Computed values

Compound, Symmetry, Method, Elastic shear modulus [GPa], Young's modulus (Y) [GPa], lab value
CaGeO3, R-3, r2SCAN, 71, 185, CaGeO3 (Pnma): shear modulus = 109.5 GPa (ultrasonic interferometry with synchrotron X-rays)